With r²SCAN, we obtain for Ca3W2N6 [I4/mmm] a formation energy from the elements of -1.10 eV/atom. Calculations on BaTiOF4 [Pbcm] with r²SCAN yield a cell volume per atom of 14.0 A^3/atom. Experimentally, BaTiOF4 (Pbcm) has a volume of 14.02 Å³/atom (diffraction). Calculations on LiLa2TaO6 [P21/c] with r²SCAN yield a Ta–O nearest-neighbor distance of 1.98 angstrom, a Li–O nearest-neighbor distance of 2.15 angstrom and a La–O nearest-neighbor distance of 2.39 angstrom. With r²SCAN, we obtain for La2O2(O2) [Amm2] a frequency of the most intense IR-active phonon of 319 cm-1, an IR intensity of the most intense mode of 1158 km/mol, a sum of infrared (IR) band intensities of 4088 km/mol and a highest polar LO phonon frequency of 843 cm-1. Calculations on Ti2Pd2GaBi [I-42d] (600 K) with r²SCAN yield a cutoff frequency for 50% of the phonon heat transport in 100 nm grains of 48 cm-1 and a cutoff frequency for 90% of the phonon heat transport in 100 nm grains of 105 cm-1. Calculations on AgCrSnS4 [Imma] (600 K) with r²SCAN yield a median heat-carrier MFP of 25 nm, a median group velocity vg of the heat carriers of 2.3 km/s and a median phonon lifetime (heat-carrying modes) of 11 ps. With r²SCAN, we obtain for the O 1s level in pyrochlore scandium disilicate [Fd-3m] (reference: IrO2, in space group 136) a binding energy with respect to the top of the valence band of 528.82 eV, a core-level binding energy shift of -1.18 eV, a ΔBE (initial-state contribution) of -3.34 eV and a core-hole screening contribution to the binding energy shift of 2.15 eV. With r2SCAN+U, we obtain for Ba2LaFeO6 [Fm-3m] (at 300 K) a median heat-carrier MFP of 4.8 nm, a median group velocity vg of the heat carriers of 2.4 km/s and a median phonon lifetime (heat-carrying modes) of 2.6 ps. Calculations on Nb2MoO6 [P2/c] with r2SCAN+U yield a u_rms(Nb) along a at 298 K of 0.079 angstrom, an rms displacement of Nb along the b axis at 298 K of 0.059 angstrom, a √⟨u_c²⟩ of Nb at 298 K of 0.062 angstrom, a u_rms(Mo) along a at 298 K of 0.056 angstrom, an rms displacement of Mo along the b axis at 298 K of 0.056 angstrom and a √⟨u_c²⟩ of Mo at 298 K of 0.058 angstrom. Calculations on ScInO3 [R-3] (600 K) with r²SCAN yield an a-axis lattice thermal conductivity of 5.5 W/(m·K), a b-direction phonon thermal conductivity kph of 5.5 W/(m·K) and a κL,c of 5.1 W/(m·K). Calculations on Ti2V4O9 [P-3c1] with r2SCAN+U yield an average on-site force constant of Ti of 306 N/m, an average on-site force constant of V of 274 N/m and an average on-site force constant of O of 202 N/m. With r2SCAN+U, we obtain for Na2CoGeO4 [Pc] a cell volume per atom of 13.3 A^3/atom. Experiment gives Na2CoGeO4 (Pc) a volume of 13.38 Å³/atom (diffraction). Calculations on Zn5Se4S [R3m] (at 300 K) with r²SCAN yield a grain-interior phonon thermal conductivity parallel to a at 100 nm grain size of 6.8 W/(m·K), a lattice thermal conductivity κL of an individual 100 nm crystallite along the b axis of 6.8 W/(m·K) and a κL ∥ c (within one 100 nm grain) of 4.5 W/(m·K). With r2SCAN+rVV10, we obtain for Ba5SeS4 [Immm] a single-axis rms displacement u_rms (Ba, 298 K) of 0.099 angstrom, a single-axis rms displacement u_rms (Se, 298 K) of 0.102 angstrom and a single-axis rms displacement u_rms (S, 298 K) of 0.105 angstrom. Calculations on ZnScGaO4 [R3m] with r²SCAN yield a refractive index for light polarized perpendicular to the c axis of 2.021 and a refractive index nc (E ∥ c) of 1.990. With r2SCAN+rVV10, we obtain for 1T-vanadium diselenide [P-3m1] (remark: has imaginary modes; without LO-TO splitting) an ω_max(Γ) of 315 cm-1. Calculations on LaGaTeO6 [P-31c] with r²SCAN (remark: without LO-TO splitting) yield an ω_max(Γ) of 739 cm-1. With r²SCAN, we obtain for CaP [P-6m2] (remark: signs depend on the cell's orientation) a linear electro-optic coefficient r22 of 1.22 pm/V. Calculations on electrons in SrCaSn2Te4 [P2/m] with r2SCAN with spin–orbit coupling yield a maximum S²σ/τ at 300 K of 8.6 ×10¹⁰ W/(m K² s), a maximum S²σ/τ at 600 K of 30 ×10¹⁰ W/(m K² s) and a maximum S²σ/τ at 900 K of 57 ×10¹⁰ W/(m K² s). With r²SCAN, we obtain for 3R-molybdenum diselenide [R3m] a square root of the 1D mean-square displacement of Se at 0 K of 3.7 pm, a square root of the 1D mean-square displacement of Se at 300 K of 7.6 pm, a square root of the 1D mean-square displacement of Mo at 0 K of 3.2 pm and a square root of the 1D mean-square displacement of Mo at 300 K of 6.8 pm. With r²SCAN, we obtain for Ca10(AsO4)6Se [P-3] (300 K) a median heat-carrier MFP of 5.8 nm, a median group velocity vg of the heat carriers of 2.4 km/s and a median phonon lifetime (heat-carrying modes) of 2.2 ps. With r²SCAN, we obtain for Ga2Al2Sb2O9 [Pbam] (at 600 K) a cubic anharmonicity of the forces at classical thermal amplitudes as a percentage of the harmonic term of 19, a percentage contribution of four-phonon processes to the scattering of heat-carrying phonons of 25 and a percentage of lattice thermal conductivity from wave-like tunnelling of 28. Calculations on AgBiMo2O8 [I-4] with r²SCAN yield a static dielectric constant ε0 of 67.1. When AgBiMo2O8 (alloy, I41/a) is measured, the static permittivity is 30 (microwave dielectric measurement). Calculations on CaTi2SnO6 [Amm2] with r²SCAN yield a maximum thickness-shear electromechanical coupling coefficient k² of 18.2 %, a largest thin-film piezoelectric coefficient e31,f of 0.73 C m⁻² and a highest figure of merit for piezoelectric energy harvesting of 3.3 GPa. Calculations on iron dititanate (FeTi2O5) [C2/c] (300 K) with r2SCAN+U yield an a-axis lattice thermal conductivity of 5.5 W/(m·K), a b-direction phonon thermal conductivity kph of 6.1 W/(m·K) and a κL,c of 6.5 W/(m·K). With r²SCAN, we obtain for Ta3C2 [R-3m] a critical temperature Tc (Coulomb pseudopotential μ* = 0.10) of 0.74 K and a critical temperature Tc (Coulomb pseudopotential μ* = 0.16) of 0.00 K. Calculations on CuAlP2Se6 [R3] (300 K) with r2SCAN+rVV10 yield a median heat-carrier MFP of 29 nm, a median group velocity vg of the heat carriers of 2.0 km/s and a median phonon lifetime (heat-carrying modes) of 14 ps. With r2SCAN+rVV10, we obtain for NaBaBi [P-62m] a single-axis rms displacement u_rms (Na, 0 K) of 0.075 angstrom, a single-axis rms displacement u_rms (Ba, 0 K) of 0.043 angstrom and a single-axis rms displacement u_rms (Bi, 0 K) of 0.038 angstrom. With r²SCAN, we obtain for Mg2Ti3O8 [C2/m] a mean phonon frequency ⟨ω⟩ for Mg atoms of 262 cm-1, a mean phonon frequency ⟨ω⟩ for Ti atoms of 303 cm-1 and a mean phonon frequency ⟨ω⟩ for O atoms of 452 cm-1. Calculations on mobile electrons in thallium(III) fluoride (TlF3) [Pnma] with r2SCAN with spin–orbit coupling yield a Seebeck coefficient α for a doping density of 1e+18/cm³ at 300 K of -348 μV K⁻¹, a Seebeck coefficient α for a doping density of 1e+19/cm³ at 300 K of -163 μV K⁻¹ and a Seebeck coefficient α for a doping density of 1e+20/cm³ at 300 K of -46 μV K⁻¹. With r²SCAN, we obtain for Rb2PaF7 [C2/c] a frequency of the most intense IR-active phonon of 412 cm-1, an IR intensity of the most intense mode of 628 km/mol, a sum of infrared (IR) band intensities of 2580 km/mol and a highest polar LO phonon frequency of 541 cm-1. Calculations on BaY2Te4 [Pnma] with r2SCAN and r2SCAN+rVV10 yield a highest polar LO phonon frequency of 202 cm-1.